Calculated properties

At the HSE06 hybrid DFT level, SnSiGe (Cm) (+1.6% biaxial strain in the (100) plane) shows a calculated smallest direct gap of 0.433 eV.

At the vdW-DF2 level, ZnI2 (R-3m) shows a calculated smallest direct gap of 1.715 eV. As measured, ZnI2 (I41/acd) has a band gap of 4.75 eV.

At the rev-vdW-DF2 level, ordered PbS0.125Se0.875 (Amm2) shows a calculated smallest direct gap of 0.298 eV.

According to HSE06@PBE, MgLaLuSe4 (I4mm) has a calculated smallest direct gap of 2.415 eV.

According to DFT (PBE), In5AlP2As4 (Pm) (-0.8% biaxial strain in the (001) plane) (remark: doubtful: the gap is so narrow that the bands may be crossed or inverted) has a calculated smallest direct gap of 0.025 eV.

According to r2SCAN meta-GGA, Ba2TiSnO6 (P4/mmm) (external pressure of 10 GPa) has a calculated smallest direct gap of 2.572 eV.

At the HSEsol level, titania (TiO2) (P3121) shows a calculated smallest direct gap of 4.977 eV. In the lab, TiO2 (anatase, I41/amd) shows a smallest direct gap of 3.5 eV.

At the RPBE level, karrooite (MgTi2O5) (Cmcm) (+2% biaxial strain in the (001) plane) shows a calculated smallest direct gap of 2.701 eV. Experiment gives unstrained MgTi2O5 (pseudobrookite, Cmcm) a band gap of 3.4 eV.

According to optB88-vdW, SrPbTi2O6 (P4mm) has a calculated smallest direct gap of 2.156 eV.

At the DFT-LDA level, LiAlC2O6 (R-3) shows a calculated smallest direct gap of 5.216 eV.

According to HSE06@PBE, gallium(III) arsenide (GaAs) (-4.5% uniaxial strain parallel to [111]) (remark: doubtful: the step to a band edge, which was taken from another method's bands, may not hold here) has a calculated smallest direct gap of 0.491 eV. Experiment gives unstrained GaAs (zincblende, F-43m) a band gap of 1.43 eV.

According to HSE06@PBE, In3GaTeSe3 (P3m1) (external pressure of 0.5 GPa) has a calculated smallest direct gap of 0.676 eV.

According to DFT (PBEsol), Sr2AgGaO4 (P4/mmm) (shear strain of +1.5% between the [110] and [001] directions) has a calculated smallest direct gap of 1.629 eV.

At the AM05 level, CsBiO2 (C2/c) (lattice fixed to that of RbBiO2) shows a calculated smallest direct gap of 2.040 eV.

According to RPBE+D3, CuPt-ordered In0.5Ga0.5P (R3m) (external pressure of 4.5 GPa) has a calculated smallest direct gap of 0.976 eV. Experimentally, In0.5Ga0.5P (CuPt-ordered, R3m) at ambient pressure has a band gap of 1.8 eV (298 K, spontaneously ordered sample, approximate value).

At the HSE06@PBE level, BaSrHf2O6 (P4/mmm) (+0.75% biaxial strain in the (001) plane) shows a calculated smallest direct gap of 5.664 eV.

According to HSE06@PBE, Cs2AgGaCl6 (P-3m1) (+0.8% uniaxial strain along [0001]) has a calculated smallest direct gap of 3.875 eV.

According to GFN1-xTB (tight binding), Ge3Si7 (Cm) (+2% biaxial strain in the (100) plane) has a calculated smallest direct gap of 0.788 eV.

At the HSEsol level, ordered In0.5Ga0.5N (P3m1) shows a calculated smallest direct gap of 1.214 eV. In the lab, In0.5Ga0.5N (alloy, wurtzite, P63mc) shows a band gap of 1.75 eV (film, 295 K, optical absorption).

According to GW (G0W0 from PBE), HfSnS4 (P-3m1) (biaxially strained by -1.2% in the (0001) plane) has a calculated smallest direct gap of 2.553 eV.

At the HSE06@PBE level, ordered Sn0.5Si0.5O2 (P2) (+1.5% uniaxial strain parallel to [010]) shows a calculated smallest direct gap of 4.562 eV.

According to PBE0, cubic strontium titanium oxide (biaxially strained by -0.8% in the (001) plane) has a calculated smallest direct gap of 4.424 eV. In experiments on unstrained SrTiO3 (Pm-3m), the smallest direct gap is 3.74 eV (photoelectrolysis quantum efficiency).

At the DFT-LDA level, Cu2InScO4 (P-3m1) shows a calculated smallest direct gap of 0.905 eV.

At the GW (G0W0 from PBEsol) level, Zn3S2Se (P3m1) shows a calculated smallest direct gap of 2.299 eV.

At the DFT (PBE) level, lead(II) telluride (PbTe) (Fm-3m) shows a calculated smallest direct gap of 0.646 eV. Measurements on PbTe (Fm-3m) find a smallest direct gap of 0.32 eV (rocksalt, 300 K).

According to DFT-LDA, Al3As2Sb (Imm2) (+0.8% uniaxial strain parallel to [100]) has a calculated smallest direct gap of 1.168 eV.

At the GW (G0W0 from PBEsol) level, LaZnPO (P4/nmm) shows a calculated smallest direct gap of 1.454 eV. Experiment gives LaZnPO (P4/nmm) a band gap of 1.5 eV (approximate).

At the PBE0 level, ordered Cd0.2Hg0.8Se (Imm2) shows a calculated smallest direct gap of 0.585 eV.

At the PBEsol0 level, Sc2Ge2Te5 (P-3m1) (+2% uniaxial strain along [1-100]) shows a calculated smallest direct gap of 1.597 eV.

At the HSE06 hybrid DFT level, Cu2InAlO4 (P-3m1) shows a calculated smallest direct gap of 3.425 eV.

At the DFT (PBEsol) level, magnesium metastannate (MgSnO3) (R32) shows a calculated smallest direct gap of 2.353 eV.

At the r2SCAN meta-GGA level, a sheet of Sn2Ge2P2IBr (-0.75% biaxial strain in its plane) shows a calculated smallest direct gap of 1.203 eV.